First-principles data

beta-silicon nitride, -3% strain applied along the [1-100] axis; vdW-DF-cx (remark: without LO-TO splitting); highest zone-center phonon frequency 1050 cm⁻¹ [observed: unstrained Si3N4 (beta, P63/m): highest zone-centre phonon = 1045 cm⁻¹ (ceramic, 300 K, micro-Raman)]
hafnium ditelluride (HfTe2) in P-3m1, at the lattice parameters of PdTe2; optB88-vdW (remark: without LO-TO splitting); highest zone-center phonon frequency 187 cm⁻¹
NbCrCSi in Pmm2; DFT-PBEsol (remark: without LO-TO splitting); highest zone-center phonon frequency 623 cm⁻¹
IrCo2NiSi8 in C2/m; MACE-MPA-0 (machine-learned potential) (remark: without LO-TO splitting); highest zone-center phonon frequency 371 cm⁻¹
yttrium indium nitride YIn4N5 in Immm; MACE-MPA-0+D3(BJ) (machine-learned potential) (remark: without LO-TO splitting); highest zone-center phonon frequency 511 cm⁻¹
Pb2SSe in R-3m, +2% equibiaxial strain in (11-20); PET-OMAD-S (machine-learned potential) (remark: without LO-TO splitting); highest zone-center phonon frequency 177 cm⁻¹
potassium copper arsenide K2CuAs in Cmcm, (001) plane strained biaxially by -2.25%, remaining dimensions unchanged; PET-OMAD-S (machine-learned potential) (remark: without LO-TO splitting); highest zone-center phonon frequency 286 cm⁻¹
indium aluminum antimonide InAlSb2 in Pmn21; SevenNet-l3i5 (machine-learned potential) (remark: without LO-TO splitting); highest zone-center phonon frequency 262 cm⁻¹
CaF2-type nickel disilicide, [001]–[110] shear strain: +1.8%; PET-OMat-S (machine-learned potential) (remark: without LO-TO splitting); highest zone-center phonon frequency 305 cm⁻¹
yttrium gallium nitride YGa2N3 in Cmcm; DFT-PBE (remark: without LO-TO splitting); highest zone-center phonon frequency 715 cm⁻¹
Fe7Pt4Ni3 intermetallic in Pm; EAM (force field) (remark: without LO-TO splitting); highest zone-center phonon frequency 272 cm⁻¹
KNaI2 in R-3m, +3% biaxial strain in the (0001) plane; DFT-PBEsol (remark: without LO-TO splitting); highest zone-center phonon frequency 141 cm⁻¹
silver bismuth fluoride AgBiF4 in Cmmm; DFT-PBEsol (remark: without LO-TO splitting); highest zone-center phonon frequency 426 cm⁻¹
tin germanide SnGe in P63mc, (11-20) plane strained biaxially by +2.4%, remaining dimensions unchanged; DFT (LDA) (remark: without LO-TO splitting); highest zone-center phonon frequency 230 cm⁻¹
MoAl3 in I4/mmm; rev-vdW-DF2 (remark: without LO-TO splitting); highest zone-center phonon frequency 370 cm⁻¹
CSi3 in P3m1; GFN1-xTB (tight binding) (remark: without LO-TO splitting); highest zone-center phonon frequency 631 cm⁻¹
tin zinc telluride Sn4ZnTe5 in I4/mmm; BLYP (remark: without LO-TO splitting); highest zone-center phonon frequency 141 cm⁻¹
CsCl-type ZrRu, under 10 GPa; PET-OMAD-S (machine-learned potential) (remark: without LO-TO splitting); highest zone-center phonon frequency 204 cm⁻¹
zinc-blende AlP in F-43m, +1.6% biaxial strain in the (001) plane; PBEsol+D3(BJ) (remark: without LO-TO splitting); highest zone-center phonon frequency 441 cm⁻¹ [observed: unstrained AlP (F-43m): zone-centre TO phonon = 13.2 THz]
rutile titanium dioxide; DFT-PBEsol (remark: without LO-TO splitting); highest zone-center phonon frequency 794 cm⁻¹ [observed: highest zone-centre phonon = 826 cm⁻¹ (rutile, Raman)]
magnesium cadmium zinc oxide Mg2CdZnO4 in P4mm; DFT-PBEsol (remark: without LO-TO splitting); highest zone-center phonon frequency 566 cm⁻¹
hafnium monosilicide (HfSi) in Cmmm, at the lattice parameters of TiSi; DFT-PBEsol (remark: without LO-TO splitting); highest zone-center phonon frequency 410 cm⁻¹
BeLa2Sb2Te in P-6m2; DFT-PBE (remark: without LO-TO splitting); highest zone-center phonon frequency 727 cm⁻¹
Ni2SeS in P-6m2; DFT-PBE (remark: without LO-TO splitting); highest zone-center phonon frequency 222 cm⁻¹
Pb2CGe in R3m; PET-OMat-S (machine-learned potential) (remark: without LO-TO splitting); highest zone-center phonon frequency 610 cm⁻¹
CdHgZn2S4 in Cm; MACE-MPA-0 (machine-learned potential) (remark: without LO-TO splitting); highest zone-center phonon frequency 302 cm⁻¹
ruthenium germanide RuGe in Pm-3m, +1.2% strain applied along the [001] axis; PET-OMat-S (machine-learned potential) (remark: without LO-TO splitting); highest zone-center phonon frequency 155 cm⁻¹
lanthanum molybdenum oxide La2MoO6 in R-3; DFT-PBE (remark: without LO-TO splitting); highest zone-center phonon frequency 783 cm⁻¹
MgZn6O7 in Imm2; MACE-MPA-0 (machine-learned potential) (remark: without LO-TO splitting); highest zone-center phonon frequency 547 cm⁻¹
hcp scandium; DFT-PBE (remark: without LO-TO splitting); highest zone-center phonon frequency 229 cm⁻¹ [observed: highest zone-centre phonon = 230.5 cm⁻¹ (inelastic neutron scattering)]
LaScO3 in P21/m; MACE-MPA-0 (machine-learned potential) (remark: without LO-TO splitting); highest zone-center phonon frequency 581 cm⁻¹
4H-silicon carbide, +1% equibiaxial strain in (10-10); DFT-PBEsol (remark: without LO-TO splitting); highest zone-center phonon frequency 886 cm⁻¹ [observed: unstrained SiC (3-layer polytype, F-43m): highest zone-centre phonon = 795 cm⁻¹ (Raman)]